ordered Hf0.5Zr0.5N (space group No. 187), started as P3m1 | PET-MAD-S 1.6 (machine-learned potential) | formation enthalpy -2.0 eV per atom
MnGa2BiO8 (space group Cmmm) | r²SCAN | formation enthalpy -1.5 eV per atom
Al2CrTi3C2 (space group No. 156) | r²SCAN | formation enthalpy -0.6 eV per atom
Co3Ga2Sn2 (space group R-3m) | PBEsol | formation enthalpy -0.1 eV per atom
Sn6Pb2Se7S (space group No. 8) | MS0 (remark: doubtful: it includes the strain energy of another functional's geometry) | formation enthalpy -0.4 eV per atom
MoZrSe4 (space group No. 8) | optB88-vdW (remark: doubtful: it includes the strain energy of another functional's geometry) | formation enthalpy -0.9 eV per atom
YRu3AlBi (space group P-6m2) | RPA@r2SCAN (remark: doubtful: it includes the strain energy of another functional's geometry) | formation enthalpy -0.1 eV per atom
UCs2Se4 (space group No. 139) | PBEsol | formation enthalpy -1.1 eV per atom
Cs3SF (space group No. 221) | PBEsol | formation enthalpy -1.6 eV per atom
Sc3Al3WO12 (space group R3) | HSE06 | formation enthalpy -3.1 eV per atom
NbMnAs (space group P-62m) | LDA (remark: not the ground state; doubtful: it relaxed to a cell whose proportions differ from the given one's by over 8%) | formation enthalpy -0.5 eV per atom
AlCuNiHf (space group No. 164) | HSE06 | formation enthalpy -0.5 eV per atom
W4AuGeC2 (space group P-6m2) | r²SCAN | formation enthalpy 0.2 eV per atom
V3S5Se (space group P3m1) | LDA (remark: doubtful: it includes the strain energy of another functional's geometry) | formation enthalpy -1.1 eV per atom
TiAg2S2Te (space group No. 36) | MS0 (remark: doubtful: it includes the strain energy of another functional's geometry) | formation enthalpy -0.5 eV per atom
Ag4SrGe3 (space group No. 123) | SCAN+rVV10 (remark: doubtful: it includes the strain energy of another functional's geometry) | formation enthalpy -0.2 eV per atom
Pt4Ni3PdAu4Al4 (space group I4mm) | PBEsol | formation enthalpy -0.5 eV per atom
GaCu2BSe4 (space group No. 40) | r²SCAN (remark: doubtful: it includes the strain energy of another functional's geometry) | formation enthalpy -0.3 eV per atom
NiFe5Si2 (space group No. 115) | AM05 | formation enthalpy -0.4 eV per atom
AlIn2TiO6 (space group No. 146) | PBEsol | formation enthalpy -2.3 eV per atom
BiLaO3 (space group No. 12) | N12 | formation enthalpy -2.3 eV per atom
Au2MgSiSe4 (space group No. 121) | LDA | formation enthalpy -0.3 eV per atom
V2MgO6 (space group No. 12) | SCAN | formation enthalpy -2.7 eV per atom [experiment: formation enthalpy = -526.19 kcal/mol (298 K)]
Co2Pu (space group No. 227) | MACE-MPA-0 (machine-learned potential) | formation enthalpy -0.2 eV per atom
AgPbAsS4 (space group No. 82) | PBEsol | formation enthalpy -0.1 eV per atom
WMoIr2Co4 (space group Amm2) | PBEsol | formation enthalpy -0.2 eV per atom
Pt4LaSi (space group No. 65) | HSE06 (remark: doubtful: it includes the strain energy of another functional's geometry) | formation enthalpy -1.1 eV per atom
Y2BiN2 (space group I4/mmm) | HSE06 | formation enthalpy -0.7 eV per atom
C2H6Mg (space group P21/c) | r2SCAN+D3(BJ) | formation enthalpy -0.2 eV per atom
C18H10Br2O2S2 (space group P21/c) | rVV10 | formation enthalpy -0.2 eV per atom
Al2NiFe (space group No. 123) | SCAN (remark: doubtful: it includes the strain energy of another functional's geometry) | formation enthalpy -0.6 eV per atom [experiment: AlFe0.5Ni0.5 (alloy, Pm-3m): formation enthalpy = -89 kJ/mol, or -0.4612 eV/atom (high-temperature direct synthesis calorimetry)]
Pb3Sn3Se5Te (space group No. 156) | r²SCAN | formation enthalpy -0.5 eV per atom